{"formula": "Mn2S6Ta", "sg": "C2/m, #12", "case": "ferromagnetic", "xc": "rev-vdW-DF2", "volume per atom [Å³/atom]": 17.9}
{"formula": "Nb2Sn3Te10", "sg": "C2/m, #12", "xc": "rVV10", "volume per atom [Å³/atom]": 31.8}
{"formula": "Ge2Si2TaTi", "sg": "F222, #22", "xc": "HSE06 hybrid DFT", "volume per atom [Å³/atom]": 14.9}
{"formula": "La2Pt", "sg": "R-3m, #166", "xc": "DFT (PBEsol)", "volume per atom [Å³/atom]": 30.2}
{"formula": "TaAu2", "sg": "Immm", "xc": "r2SCAN meta-GGA", "volume per atom [Å³/atom]": 17.2}
{"formula": "MoZn2Cu", "sg": "I4/mmm", "xc": "DFT (PBEsol)", "volume per atom [Å³/atom]": 13.6}
{"formula": "HgInPdPt", "sg": "Pmmm, #47", "case": "8 GPa", "xc": "SevenNet-l3i5 (machine-learned potential)", "volume per atom [Å³/atom]": 17.1}
{"formula": "SrC2 (strontium carbide)", "sg": "C2/m, #12", "measured": "SrC2 (I4/mmm): volume = 19.09 Å³/atom (diffraction)", "xc": "PET-OMAD-S (machine-learned potential)", "volume per atom [Å³/atom]": 18.7}
{"formula": "CrPt7", "sg": "I4/mmm, #139", "xc": "DFT (PBEsol)", "volume per atom [Å³/atom]": 14.7}
{"formula": "AuPd3Ti4", "sg": "Pm, #6", "xc": "r2SCAN meta-GGA", "volume per atom [Å³/atom]": 15.9}
{"formula": "perovskite-type CMn4", "sg": "Pm-3m, #221", "case": "+3.6% axial strain in the [001] direction", "xc": "DFT (PBEsol)", "remark": "doubtful", "volume per atom [Å³/atom]": 10.6}
{"formula": "Fe3In", "sg": "Fm-3m", "xc": "WC", "volume per atom [Å³/atom]": 13.2}
{"formula": "SrCaN4", "sg": "C2", "xc": "r2SCAN meta-GGA", "volume per atom [Å³/atom]": 14.0}
{"formula": "O6Pb2ScTa", "sg": "P4/mmm, #123", "case": "8 GPa", "xc": "PET-MAD-S 1.6 (machine-learned potential)", "volume per atom [Å³/atom]": 12.8}
{"formula": "CrO3Si", "sg": "Pmma, #51", "case": "parallel magnetic moments", "xc": "DFT-LDA", "remark": "doubtful: it relaxed to a cell whose proportions differ from the given one's by over 8%", "volume per atom [Å³/atom]": 11.2}
{"formula": "C2H10N2Se5", "sg": "P21212, #18", "xc": "r2SCAN+D3(BJ)", "volume per atom [Å³/atom]": 14.7}